Computed values

With PW91, we obtain for the (110) surface plane of galena (PbS) in Fm-3m, cubic (8.5 Å thick film) a calculated direct gap Eg,dir of 1.468 eV. As measured, bulk PbS (rocksalt, Fm-3m) has a smallest direct gap of 0.41 eV (300 K, direct).

With DFT-PBEsol, we obtain for a (101)-oriented slab of Sc2BiO4Br (thickness ≈ 7 Å, indices referred to the ordered cell) a length of lattice vector a of 3.887 Å, a b lattice parameter of 10.28 Å, a nearest-neighbor distance averaged over all atoms of 2.092 Å and a thickness excluding van der Waals radii of 6.292 Å.

Calculations on a two-dimensional (2D) nanosheet of alpha-GeSe in Pnma, orthorhombic (2L) with DFT (LDA) yield a calculated band gap of 0.9 eV. As measured, GeSe (Pnma) has a band gap of 1.26 eV (nanostructure, 4 layers, diffuse reflectance).

Calculations on stishovite (SiO2) in P4_2/mnm, tetragonal with r2SCAN+D3(BJ)-ATM yield a calculated band gap of 6.6 eV. As measured, it has an optical gap of 8.75 eV (single crystal, 290 K, optical absorption threshold).

With DFT-PBE, we obtain for the (100) surface plane of PdSe2 in Pa-3, cubic (12.4 Å thick film) a density of electronic states g(E) within roughly 0.2 eV on either side of the Fermi level of 0.465 states/eV per atom.

With DFT-PBEsol, we obtain for the (100) surface of Zr3Ga2 in P4/mbm (10.9 Å film) a nearest-neighbor distance averaged over all atoms of 2.702 Å, a slab thickness d between the centres of the outermost atoms of 9.468 Å and a shortest interatomic distance of 2.557 Å.

With DFT-PBEsol, we obtain for Ti2ZnSi in Pmmm, orthorhombic a calculated band gap of 0.0 eV.

With DFT-r2SCAN, we obtain for the (110) surface plane of tetragonal MoSi2 (6.8 Å thick film) a WF of 4.2 eV. Experiment gives MoSi2 (I4/mmm) a work function of 4.5 eV (approximate mid-value of reported values).